Benchmark for KMnBi (P4/nmm)

Lattice constant a
- calculated, DFT (PBEsol): 4.612 Å
- calculated, DFT (r2SCAN): 4.759 Å
- lab: 4.747 Å (295 K, neutron powder diffraction)
- lab: 4.723 Å (powder, 8.5 K, neutron diffraction)

Lattice constant c
- calculated, DFT (PBEsol): 8.306 Å
- calculated, DFT (r2SCAN): 8.315 Å
- lab: 8.314 Å (295 K, neutron powder diffraction)